Computed values

Crystal; Symmetry; System; Theory; Isotropic aggregate VP [km/s]; Transverse acoustic velocity vT in polycrystalline form [km/s]; Debye temperature derived from elastic moduli [K]; experimental value
simple cubic Sb; -; -; PET-OMAD-S (machine-learned potential); 3.818; 2.089; 226.6; "Sb (R-3m): longitudinal speed of sound = 3.14 km/s (298 K), transverse speed of sound = 1.73 km/s (293 K); Sb (rhombohedral, R-3m): Debye temperature = 200 K (298 K, calorimetric)"
Na2InAl; F-43m; -; SevenNet-l3i5 (machine-learned potential); 3.478; 1.593; 186.5; -
rock-salt InN; Fm-3m; -; PBEsol; 6.123; 3.510; 499.4; InN (P63mc): Debye temperature = 660 K (calorimetric, fit over narrow temperature range, heat capacity Debye fit)
BiNb6Sb; Pm-3; -; PET-MAD-S 1.6 (machine-learned potential); 5.127; 2.888; 359.4; -
L12 FeNi3; Pm-3m; -; SevenNet-0 (machine-learned potential); 5.323; 2.501; 376.4; FeNi3 (phase not stated): Debye temperature = 400 K (calorimetric, approximate value, specific heat)
rock-salt PbS; -; rock-salt (B1) input geometry; LDA; 3.729; 2.082; 236.1; longitudinal speed of sound = 3460 m/s (NaCl type), transverse speed of sound = 1900 m/s (300 K, ultrasonic pulse-echo), Debye temperature = 227 K (cubic, single crystal)
rock-salt CdO; -; in the unit cell of CaO; PET-MAD-S 1.6 (machine-learned potential); 4.703; 2.396; 333.2; unstrained CdO (cubic, Fm-3m): Debye temperature = 415 K
L12 InMg3; Pm-3m; -; PET-OMat-S (machine-learned potential); 4.044; 2.123; 250.1; -
CdS; F-43m; on the lattice of CdSe; PET-OMAD-S (machine-learned potential); 3.669; 2.090; 227.4; unstrained CdS (wurtzite, P63mc): longitudinal speed of sound = 4.24 km/s, transverse speed of sound = 1.84 km/s, Debye temperature = 215 K (calorimetric, low-temperature limit)
rock-salt LaN; Fm-3m; -; PET-OMat-S (machine-learned potential); 5.492; 3.094; 386.2; Debye temperature = 300 K (calorimetric)
Cr; Im-3m; -; SevenNet-l3i5 (machine-learned potential); 7.085; 3.434; 507.4; longitudinal speed of sound = 6608 m/s (293 K), transverse speed of sound = 4.005 km/s (polycrystal, 293 K), Debye temperature = 630 K (bcc)
rock-salt NbC; Fm-3m; in the unit cell of NbN; MACE-MPA-0 (machine-learned potential); 9.079; 4.970; 741.5; unstrained NbC (Fm-3m): Debye temperature = 790 K (calorimetric, T³ term of the low-temperature heat capacity)